Task: estimate the DFT (PBEsol) result for TiO2 (titanium(IV) oxide) (Pna2_1) (uniaxial strain ε = +1% along [010]).
Answer: lattice parameter a 5.867 Å, b lattice parameter 8.417 Å, cell length c 5.867 Å, crystallographic density Dx 1.831 g cm⁻³, ⟨dNN⟩ 1.805 Å and minimum distance from O to its nearest neighbors 1.805 Å
As measured, unstrained TiO2 (tetragonal) has a density of 4.26 g/cm³ (colourless tetragonal form).

Task: estimate the PET-OMAD-S (machine-learned potential) result for W5Ta2 (R-3m).
Answer: c44 99.22 GPa, Poisson's ratio from the Hill-averaged bulk and shear moduli 0.332, longitudinal sound velocity vl (polycrystalline) 4.565 km s⁻¹, shear sound speed (polycrystalline) 2.290 km s⁻¹ and θD^el 302.3 K

Q: What does rMS-RPBEl give for Ga4Ti2Lu (I4/mmm) (uniaxial strain ε = +2.4% along [001])?
A: The average volume per atom is 17.6 A^3/atom.

Task: estimate the r2SCAN meta-GGA result for RbBe2BO3F2 (R32).
Answer: average volume per atom 12.5 A^3/atom
Experiment gives it a volume of 12.53 Å³/atom (293 K, diffraction).

Q: What does PBEsol+D3 give for SnHgAg2SeS3 (Cm) (remark: doubtful: it includes the strain energy of another functional's geometry)?
A: The mixing enthalpy with respect to I-42m Ag2HgSnS4 and I-42m Ag2HgSnSe4 is 0.501 meV atom⁻¹.

Task: estimate the rVV10 result for InGeTe3 (R-3).
Answer: average volume per atom 32.9 A^3/atom

Task: estimate the MACE-MPA-0 (machine-learned potential) result for MnPtNi2 (P4/mmm).
Answer: bulk modulus B 202 GPa

Q: What does r²SCAN+rVV10 give for ordered Mg0.25Zn0.75SnAs2 (P1)?
A: The average electron effective mass is 0.04 m0.

Q: What does SevenNet-0 (machine-learned potential) give for AlNi2Nb (P6_3/mmc)?
A: The average volume per atom is 13.8 A^3/atom.

Task: estimate the r2SCAN meta-GGA result for AgBaSi2P3 (P2_1/m) (same cell size and shape as BaCuSi2P3) (remark: without LO-TO splitting).
Answer: ω_max(Γ) 520 1/cm

Q: What does r2SCAN meta-GGA give for HfCo2B2 (I4/mmm) (remark: without LO-TO splitting)?
A: The ω_max(Γ) is 585 1/cm.

Q: What does r2SCAN meta-GGA give for Na3SeO4H (P-43m)?
A: The average electron effective mass is 0.95 m0.

Q: What does GW (G0W0@r²SCAN) give for Sn2ZrS3Se3 (P3m1)?
A: The theoretical Eg (direct) is 2.132 eV.

Task: estimate the MGGAC result for MnGa2S4 (manganese gallium sulfide) (I-4) (under biaxial strain of +3% in the (001) plane, other dimensions fixed).
Answer: highest spin moment of any atom 4.494 Bohr magnetons

Task: estimate the r2SCAN meta-GGA result for TiMoGe2Si2 (Amm2).
Answer: formation enthalpy -0.26 eV/atom

Task: estimate the HSE06 hybrid DFT result for Cu2ScMg (Fm-3m).
Answer: DOS within ~0.2 eV of EF 0.560 states/eV per atom, ⟨vF⟩ 6.144 10⁵ m/s, arithmetic mean of the Voigt and Reuss shear moduli 35.89 GPa, Young's modulus (Voigt–Reuss–Hill average) 93.48 GPa, c11 111.0 GPa and c12 62.73 GPa

Q: What does HSE06+D3(BJ) give for ReMo2S3Se2Te (Cm)?
A: The average volume per atom is 18.2 A^3/atom.

Task: estimate the SG4 result for AlRbTe2 (I4/mcm).
Answer: bulk modulus B 19 GPa

Q: What does AFQMC give for B1 magnesium monoxide?
A: The bulk modulus B is 156 GPa.
In experiments on it, the bulk modulus is 163 GPa (periclase).

Task: estimate the r2SCAN meta-GGA result for ordered Cd0.6Zn0.4S0.8Se0.2 (R3m) (uniaxial strain ε = -0.5% along [11-20]).
Answer: average volume per atom 23.6 A^3/atom

Task: estimate the DFT (PBEsol) result for MoTiN (Pmn2_1) (remark: without LO-TO splitting).
Answer: ω_max(Γ) 614 1/cm

Task: estimate the HSE06 hybrid DFT result for Zn2CdS3 (P3m1) (pressure: 1.5 GPa).
Answer: theoretical Eg (direct) 2.633 eV

Task: estimate the HSE06 hybrid DFT result for TiSnGe2Te2 (P4mm).
Answer: DOS within ~0.2 eV of EF 0.315 states/eV per atom, arithmetic mean of the Voigt and Reuss shear moduli 22.26 GPa, Young's modulus (Voigt–Reuss–Hill average) 60.44 GPa, c11 130.6 GPa, c12 51.49 GPa and c13 49.52 GPa

Task: estimate the rev-vdW-DF2 result for HfZrSe3Te (P3m1).
Answer: lowest q = 0 optical phonon frequency ν_opt (minus sign if imaginary) 28.65 1/cm

Task: estimate the PET-OMat-S (machine-learned potential) result for MgZn2Te3 (C2221).
Answer: formation enthalpy -0.60 eV/atom

Task: estimate the DFT-LDA result for Cu2MgSiSeTe3 (Cm) (same cell size and shape as MgCu2SiSTe3).
Answer: theoretical energy gap 0.82 eV

Q: What does PBEsol+DMFT give for TiF (titanium(I) fluoride) (R-3m) (under biaxial strain of +2% in the (0001) plane, other dimensions fixed)?
A: The theoretical energy gap is 0.00 eV.

Task: estimate the r2SCAN meta-GGA result for Lu2HfZrN2O4 (C2).
Answer: average volume per atom 12.9 A^3/atom

Task: estimate the DFT (PBEsol) result for Ga3RhSr (I4mm) (remark: without LO-TO splitting).
Answer: ω_max(Γ) 227 1/cm

Task: estimate the r2SCAN meta-GGA result for Mo3Ta5 (Pmm2).
Answer: EPC constant λ 0.463 and electronic MFP λe (T = 300 K) 7.589 nm

Task: estimate the MACE-MPA-0 (machine-learned potential) result for Ti2Se3 (R-3c) ((0001) in-plane biaxial strain of -0.5%).
Answer: average volume per atom 20.8 A^3/atom

Q: What does HSE06 hybrid DFT give for ZnAgY4 (P4/mmm)?
A: The DOS within ~0.2 eV of EF is 0.766 states/eV per atom, the arithmetic mean of the Voigt and Reuss shear moduli is 34.07 GPa, the Young's modulus (Voigt–Reuss–Hill average) is 83.98 GPa, the c11 is 94.02 GPa, the c12 is 30.60 GPa and the c13 is 33.86 GPa.